r²SCANh gives chalcopyrite magnesium silicon nitride a net magnetic moment of 0.0 μB per atom. Experimentally, RbCrS2O8 (P-3) has a saturation moment per atom of 0.25 μB (powder, 1.8 K, magnetisation against field). r²SCAN predicts that RbCrS₂O₈ [C2/m] has a net magnetic moment of 0.0 μB per atom. r²SCAN predicts that nickel(IV) oxide (NiO₂) [Pnnm] has a formation energy of -0.8 eV per atom. r²SCAN gives Pt₂Ce₃ [R-3] a volume of 27 Å³ per atom.